Calculated properties

FePt2Pd6 (C2/m, monoclinic) was studied in GGA-PBEsol, where its formation energy equals -0.07 eV per atom. Sc2SeTe2 (R3m, rhombohedral) ((0001)-plane biaxial strain: +2.4%) was studied in LAK, where its theoretical band gap equals 0.96 eV. Within GGA-PBEsol, Ga2Al2As3Sb (P3m1, trigonal) (remark: without LO-TO splitting) is found to have a highest zone-center phonon of 356 cm⁻¹. Within GGA-PBEsol, MnGeF6 (P-1, triclinic) is found to have a density of 3.777 g/cm³, a mean distance to the nearest neighbour of 1.851 Å, a lattice constant a of 5.212 Å, a lattice constant b of 5.214 Å, a lattice constant c of 5.423 Å and a mean distance from the Ge site to its 6 nearest neighbours of 1.817 Å. Within PBEsol+DMFT, VCoCd2 (P4/mmm, tetragonal) is found to have a largest lasting moment of a d shell in the paramagnet of 3.354 μB and a largest instantaneous moment of a d shell of 3.578 μB. LiSr2AuO4 (P4/mmm) (+2% biaxial strain in the (001) plane) was studied in TASK, where its theoretical band gap equals 2.11 eV. In experiments on Sb (amorphous), the band gap is 0.1 eV. Sb (Im-3m, cubic) was studied in GW (G₀W₀@PBE), where its theoretical band gap equals 0.00 eV. Within BLYP, Ba3Sr5Ti8O24 (P4/mmm, tetragonal) is found to have a theoretical band gap of 1.88 eV. Sr2NbIrO6 (Fm-3m, cubic) was studied in DD-r²SCANH, where its theoretical band gap equals 2.99 eV. AgAuGa2Se8 (P-1, triclinic) was studied in MACE-MPA-0 (machine-learned potential) (remark: without LO-TO splitting), where its highest zone-center phonon equals 211 cm⁻¹. Experimentally, C7H16F3NO3S (P-1) has a volume of 10.01 Å³/atom (173 K, diffraction). C7H16F3NO3S (P-1, triclinic) was studied in rVV10, where its volume equals 9.4 Å³ per atom. PtTaF6 (Fm-3m, cubic) was studied in r²SCAN+rVV10, where its formation energy equals -2.36 eV per atom. When Ar (Fm-3m) is measured, the band gap is 13.85 eV (solid, exciton series limit, solidified gas, electron energy loss). face-centered cubic Ar was studied in r²SCAN+D3(BJ)-ATM+SOC, where its theoretical band gap equals 9.51 eV. C2H6N4Se2 (P21/c) was studied in rVV10, where its volume equals 11.4 Å³ per atom. Within HSE, ScAl6BN8 (P3m1, trigonal) is found to have a volume of 10.3 Å³ per atom. SrLiZnAs2 (I-4m2, tetragonal) was studied in PET-MAD-S 1.6 (machine-learned potential), where its lowest optical phonon at the zone centre (negative if imaginary) equals 65.88 cm⁻¹. C6H4ClNO2 (P-1) (at 1.5 GPa) was studied in M08-HX, where its theoretical smallest direct gap equals 7.070 eV. Within AM05, Pd3NiSn2Sb6 (R-3, rhombohedral) is found to have a density of states within about 0.4 eV of the Fermi level of 0.445 states/eV per atom. In the lab, YCo5 (P6/mmm) shows a volume of 13.88 Å³/atom (diffraction). YCo5 (P6/mmm, hexagonal) was studied in MACE-MPA-0 (machine-learned potential), where its volume equals 13.8 Å³ per atom. Within vdW-DF-cx, SrAsH (R3m, rhombohedral) ((0001)-plane biaxial strain: -1.5%) is found to have a volume of 21.4 Å³ per atom. In experiments on PdSe (P42/mbc), the volume is 19.50 Å³/atom (153 K, diffraction). PdSe (P6_3/mmc, hexagonal) was studied in LDA, where its volume equals 17.5 Å³ per atom. HP1-SiS2 (-3.6% [001] uniaxial strain, lateral dimensions fixed) was studied in rev-vdW-DF2, where its hole mass (harmonic mean over directions) equals 1.184 m_e, its energy relative to the unstrained cell equals 7.884 meV/atom and its uniaxial stress, positive in tension equals -3.077 GPa. Within r²SCAN, TiMn2Ga (Fm-3m) (remark: doubtful) is found to have a volume of 14.3 Å³ per atom. IrNiSi (P4/nmm, tetragonal) (at p = 6 GPa) was studied in BEEF-vdW, where its theoretical band gap equals 0.00 eV. Within GW (G₀W₀@HSE06), Ge3SeTe2 (I4/mmm, tetragonal) (remark: doubtful: the gap is so narrow that the bands may be crossed or inverted) is found to have a theoretical band gap of 0.14 eV. Ni5AgSn2 (R3m, rhombohedral) (at p = 2 GPa) was studied in r²SCAN, where its volume equals 13.5 Å³ per atom. Within rev-vdW-DF2, Tl2SnF2Cl4 (C2/m, monoclinic) ((001)-plane biaxial strain: -2%) is found to have a theoretical smallest direct gap of 3.055 eV. YPd2Al3 (P6/mmm) (on the lattice of UPd2Al3) was studied in optB88-vdW+SOC, where its density of states within about 0.2 eV of the Fermi level equals 0.420 states/eV per atom. Ag3C (P6_322, hexagonal) was studied in LDA, where its density of states within about 0.2 eV of the Fermi level equals 0.646 states/eV per atom. Ca4N2Se (Cmcm, orthorhombic) (at p = 5 GPa) was studied in HSE, where its theoretical band gap equals 1.84 eV. Within MVS, Si2H2Cl4 (P2_1/c, monoclinic) (at p = 2 GPa) is found to have a theoretical band gap of 5.32 eV. Within r²SCAN, Ru2SiGe (P-3m1, trigonal) is found to have a density of states within about 0.4 eV of the Fermi level of 0.211 states/eV per atom.